Simulation summary

[r2SCAN] Cr4TaW4 (I4/mmm), at 12 GPa: change in volume = -3.859 %
[HSE06] BPdPt (P2/m), +2.25% biaxial strain in the (001) plane, other dimensions held: density of states within about 0.2 eV of the Fermi level = 0.224 states/eV per atom, energy relative to the unstrained cell = 17.12 meV/atom, mean in-plane stress, positive in tension = 8.880 GPa
[r2SCAN] Pb4SSe2Te (F222), +3% biaxial strain in the (110) plane: lattice constant a = 9.090 Å, lattice constant b = 8.637 Å, lattice constant c = 12.81 Å, density = 7.568 g/cm³, mean distance to the nearest neighbour = 3.098 Å, shortest distance from S to its first shell of neighbours = 3.074 Å
[r2SCAN] K3O4Sb (P-43n): density = 3.061 g/cm³, mean distance to the nearest neighbour = 2.187 Å, lattice constant a = 6.902 Å, mean distance from the K site to its 4 nearest neighbours = 2.675 Å
[MACE-MPA-0 (machine-learned potential)] Al2MgSe4 (Ama2): volume = 26.2 Å³ per atom
[MACE-MPA-0 (machine-learned potential)] AlLa2Rh3 (R-3m): elastic constant C44 = 22.58 GPa, Poisson's ratio (Hill average) = 0.346, longitudinal speed of sound in a polycrystal = 4.304 km/s, transverse speed of sound in a polycrystal = 2.087 km/s, elastic Debye temperature = 259.4 K
[HSE06] KNbO3 (Pm-3m): calculated band gap = 2.86 eV
[r2SCAN] Al3In4N7 (R3m): formation energy = -0.42 eV per atom
[PBEsol] FrKNaP (P-3m1) (remark: doubtful: two programs disagree under PBEsol): Poisson's ratio (Hill average) = 0.204
[rSCAN] γ′-Co3Ta, +2.25% shear strain between [001] and [110]: density of states within about 0.2 eV of the Fermi level = 0.737 states/eV per atom, mean Fermi velocity = 2.913 10⁵ m/s, energy relative to the unstrained cell = 3.327 meV/atom, shear stress = 4.218 GPa
[HSE06] AlCo2Pb2 (P-3m1): lowest optical phonon at the zone centre (negative if imaginary) = 65.45 cm⁻¹
[r2SCAN] B2CNi2U (I4/mmm), +0.75% uniaxial strain along [110]: net magnetic moment = 0.02 μB per atom
[PBEsol+DMFT] IrMnNiV (Pmmm): largest lasting moment of a d shell in the paramagnet = 1.435 μB, largest instantaneous moment of a d shell = 2.434 μB, mass enhancement of the quasiparticles = 2.496
[GFN1-xTB (tight binding)] hexagonal diamond Si: volume = 22.0 Å³ per atom [experimental value: Si (Fd-3m): volume = 20.02 Å³/atom (298 K, diffraction)]
[MACE-MPA-0 (machine-learned potential)] Fe6Ir2PdPt (P4mm) (remark: not the ground state): lowest optical phonon at the zone centre (negative if imaginary) = 49.30 cm⁻¹
[HISS] CH6BF4N3 (R3m), at 3 GPa: mean electron effective mass = 1.86 electron masses